DFT results

[HSE] ZnSe (P42/mnm), +1.5% biaxial strain in the (100) plane, other dimensions held: calculated Eg (direct) = 2.297 eV, hole effective mass mh* harmonically averaged over directions = 0.407 mₑ, E_strained − E_unstrained = 4.611 meV atom⁻¹, mean in-plane normal stress in the tension-positive convention = 1.966 GPa [expt.: unstrained ZnSe (zincblende, F-43m): band gap = 2.7 eV (298 K), hole mass = 0.6 m_e]
[TPSS] SnC (P6₃mc, no. 186): calculated Eg (direct) = 0.695 eV
[r²SCAN+D3(BJ)] N (Immm, no. 71): calculated Eg (direct) = 7.916 eV [expt.: N2 (Pa-3): optical gap = 8.5 eV (film, 6 K, VUV absorption)]
[optB88-vdW] GaScB₂N₄ (I-4m2, no. 119): calculated Eg (direct) = 0.402 eV
[HSE] In₂Ga₅P₃As₄ (R3m, no. 160), at 3 gigapascals: calculated Eg (direct) = 1.245 eV
[HSE] Cd₂ZnS₃ (Cc, no. 9): calculated Eg (direct) = 2.310 eV
[HSE] stannite-type Cu₂ZnGeTe₄, +1% (110) biaxial strain, out-of-plane dimension fixed: calculated Eg (direct) = 0.415 eV
[HSE] Sc₂Ga₄AlInO₁₂ (C2, no. 5), ε_[100] = +2%, uniaxial: calculated Eg (direct) = 4.613 eV
[HSE] TlNbF₈ (Amm2, no. 38): calculated Eg (direct) = 4.306 eV
[HSE] YCuS₂ (C2/m, no. 12): calculated Eg (direct) = 2.549 eV
[DFT-LDA] Bi₄As₂Se₃ (P-3m1, no. 164): calculated Eg (direct) = 0.269 eV
[HSE] CsNaCd2Sb2 (P-3m1), -1.5% uniaxial strain along [1-100]: calculated Eg (direct) = 0.522 eV
[HISS] C34H44 (P-1), at 4.5 GPa: calculated Eg (direct) = 1.969 eV
[PBE0-1/3] Ga2Al3NAs4 (R3m): calculated Eg (direct) = 1.302 eV
[r²SCAN] Mg₂CdHgSe₄ (I-42m, no. 121): calculated Eg (direct) = 1.498 eV
[HSE06+D3] O1-NiO₂ (P-3m1, no. 164), ε = +1.6% along [1-100], all other strain components zero: calculated Eg (direct) = 2.739 eV, E_strained − E_unstrained = 3.125 meV atom⁻¹, stress along the uniaxial loading direction (positive for tension) = 6.203 GPa
[GGA-PBEsol] Na2UF8 (I4/mmm): calculated Eg (direct) = 2.790 eV
[SCAN+rVV10] C₂₀H₁₇N₃O₃ (P1, no. 1), at 1.5 gigapascals: calculated Eg (direct) = 3.300 eV
[HSE06+D3(BJ)] SrIn₂O₄ (I4/mmm, no. 139): calculated Eg (direct) = 2.395 eV [expt.: SrIn2O4 (tunnel structure, Pnma): band gap = 3.6 eV]
[GGA-PBEsol] hexagonal InGaO₃ (P6₃/mmc, no. 194): calculated Eg (direct) = 1.743 eV [expt.: InGaO3 (β-Ga2O3 type, C2/m): band gap = 3.3 eV (approximate)]
[HSE06@PBE] Ga₇AlN₈ (Cm, no. 8): calculated Eg (direct) = 3.411 eV
[HSE06+D3] C₂I₄O₂Pt₂ (C2/c, no. 15), at 2 gigapascals: calculated Eg (direct) = 2.559 eV
[DD-PBE0] GaAl4As2Sb3 (I-4m2), -1% biaxial strain in the (001) plane: calculated Eg (direct) = 1.446 eV
[HSE] RbHg2ScTe4 (I222), +2.25% shear strain between [010] and [100]: calculated Eg (direct) = 2.368 eV, hole effective mass mh* harmonically averaged over directions = 1.308 mₑ, E_strained − E_unstrained = 0.150 meV atom⁻¹, σ_shear = 0.199 GPa
[rev-vdW-DF2] cubic CdSe (F-43m, no. 216): calculated Eg (direct) = 0.382 eV [expt.: band gap = 1.67 eV (zincblende)]
[GW (G0W0 from LDA)] Al₃P₂As (P3m1, no. 156), at 2 gigapascals: calculated Eg (direct) = 2.994 eV
[mBEEF] Cs₄Pb₄I₃Cl₉ (Pm, no. 6), +1% equibiaxial strain in (100): calculated Eg (direct) = 3.165 eV
[evGW0@r²SCAN] chalcopyrite ZnSiAs₂, -3.6% (110) biaxial strain, out-of-plane dimension fixed: calculated Eg (direct) = 1.393 eV [expt.: unstrained ZnSiAs2 (chalcopyrite, I-42d): smallest direct gap = 2.13 eV (298 K)]
[GLLB-SC] HfO2 (P42/nmc), +0.8% uniaxial strain along [110]: calculated Eg (direct) = 7.885 eV [expt.: unstrained HfO2 (monoclinic, P21/c): smallest direct gap = 5.61 eV (powder, 300 K, diffuse reflectance)]
[HSE12] Si3Ge5O16 (P1), at 6 GPa: calculated Eg (direct) = 6.872 eV
[PBE0] okayamalite (Ca₂B₂SiO₇), ε_[100] = -1%, uniaxial: calculated Eg (direct) = 8.610 eV
[HSE] KAu₂P (I-42d, no. 122), +1.5% equibiaxial strain in (001) (remark: doubtful): calculated Eg (direct) = 1.641 eV, hole effective mass mh* harmonically averaged over directions = 0.437 mₑ, E_strained − E_unstrained = 0.683 meV atom⁻¹, mean in-plane normal stress in the tension-positive convention = 0.244 GPa